Simulation summary

Ti3C (R-3c) by PBEsol+U => atomic volume 14.9 Å3/atom
ordered HgS0.5Te0.5 (Pmn21), pressurized to 1.5 GPa by DFT-PBEsol => atomic volume 28.7 Å3/atom
RbCsAg3AuAs2 (Cm) by DFT-PBEsol => atomic volume 32.9 Å3/atom
Hf2TaSe4Te2 (P3m1), -0.5% axial strain in the [1-100] direction by HSE06+D3(BJ) => atomic volume 23.8 Å3/atom
Na2LaScSeS3 (Pm), -1% equibiaxial strain in (010) by WC => atomic volume 22.9 Å3/atom
PtRu3 (Pm-3m) by TPSS => atomic volume 13.9 Å3/atom
BaCa2F6 (Immm) by DFT-r2SCAN => atomic volume 15.5 Å3/atom
Pt5Au (P4/mmm), pressurized to 10 GPa by TPSS => atomic volume 15.1 Å3/atom
Cs2GeCl5Br (I4mm), -0.8% uniaxial strain along [110] by vdW-DF2 => atomic volume 32.5 Å3/atom
CsAcSeTe (R3m), -2.4% axial strain in the [0001] direction by r2SCAN+D3(BJ)-ATM => atomic volume 41.6 Å3/atom
BaCaBeN2 (Cmcm) by DFT-HSE06 => atomic volume 17.5 Å3/atom
HgZn5S4Se2 (P3m1) by DFT-PBEsol => atomic volume 21.2 Å3/atom
Sr2ScAgO4 (P4/mmm) by DFT-HSE06 => atomic volume 16.9 Å3/atom
CsKPbF6 (P3m1), -1% equibiaxial strain in (0001) by PBEsol+D3 => atomic volume 17.6 Å3/atom
ordered Sn0.125Ge0.125Si0.75 (R3) by PET-OMat-S (machine-learned potential) => atomic volume 20.3 Å3/atom
AgGaO2 (I-42d) by DFT-PBEsol => atomic volume 13.4 Å3/atom [experiment: AgGaO2 (Pna21): volume 13.59 Å³/atom (293 K, diffraction)]
Rb2AuCl (Cmcm), +2.4% uniaxial strain along [010] by TM => atomic volume 36.0 Å3/atom
BaMgSi3 (I-4m2) by PET-OMAD-S (machine-learned potential) (remark: doubtful: it relaxed to a cell whose proportions differ from the given one's by over 8%) => atomic volume 21.6 Å3/atom
CuAgGaAlO4 (I-4) by DFT-r2SCAN => atomic volume 12.2 Å3/atom
Hg4Cu (I4/mmm) by PET-OMat-S (machine-learned potential) => atomic volume 22.7 Å3/atom
Zr2HfIn3 (P4/mmm) by r2SCAN+SOC => atomic volume 21.7 Å3/atom
ordered W0.5Mo0.5Ge0.25Si1.75 (P4mm) by r2SCAN+SOC => atomic volume 13.6 Å3/atom
ordered K0.5Li0.5BeAs (P-3m1) by DFT-r2SCAN => atomic volume 18.8 Å3/atom
Fr2CuAgTiS4 (C222), +1% axial strain in the [010] direction by DFT-r2SCAN => atomic volume 27.7 Å3/atom
Sc4PdHg (P4/mmm) by r2SCAN+rVV10 => atomic volume 21.5 Å3/atom
Au2CrO2 (P-3m1) by PBEsol+U => atomic volume 12.9 Å3/atom
CaBi2HfO6 (R3), pressurized to 6 GPa by DFT-r2SCAN => atomic volume 14.0 Å3/atom
PdNi (Pm-3m) by DFT (LDA) (remark: doubtful) => atomic volume 12.2 Å3/atom
RbLaHgBr6 (P312), at 1 GPa by LAK => atomic volume 37.4 Å3/atom
NaZnCdAlSe3S (P1) by DFT-r2SCAN => atomic volume 25.0 Å3/atom
Cu2CdGeSe3Te (Cm), -0.5% axial strain in the [010] direction by vdW-DF3-opt2 => atomic volume 24.5 Å3/atom
HfPtNiZn (Imm2) by DFT-r2SCAN => atomic volume 15.1 Å3/atom